crystal & space group & theory & volume [Å³ per atom] & lab value \\
\hline
Cs2RbBiF6 & Fm-3m & r2SCAN meta-GGA & 23.6 & volume 22.96 Å³/atom (diffraction) \\
NaMo3S6 & P6_322 & r2SCAN meta-GGA & 20.2 & - \\
Hf3Ni2PtAl3 & P-62m & r2SCAN meta-GGA & 16.1 & - \\
Cs4PdBr2 & Cmmm & r2SCAN+rVV10 & 53.5 & - \\
V2O5 & C2/m & r2SCAN+rVV10 & 12.5 & V2O5 (Pmmn): volume 12.80 Å³/atom (292 K, diffraction) \\
Mo2Si2N5 & P6_3/mmc & r2SCAN meta-GGA & 10.4 & - \\
NaFeS2 & R3m & r2SCAN meta-GGA & 18.5 & NaFeS2 (I222): volume 22.84 Å³/atom (diffraction) \\
Fr2CdNiF6 & R-3m & r2SCAN+U & 17.7 & - \\
RbNaSb2O6 & P-31m & r2SCAN+rVV10 & 16.3 & - \\
Li2CuPO4 & I-42m & r2SCANh & 9.9 & - \\
LaCI & C2/m & r2SCAN+rVV10 & 28.3 & - \\
CuBS2 & P-4m2 & r2SCAN+rVV10 & 14.0 & - \\
Cr3O5 & C2/c & r2SCAN meta-GGA & 9.5 & - \\
Ta2WRh & Fm-3m & r2SCAN meta-GGA & 16.3 & - \\
BaCoMnOS2 & P2_1/m & HSE06 hybrid DFT & 21.7 & - \\
ytterbium hexaboride & Pm-3m & GGA-PBE & 10.0 & - \\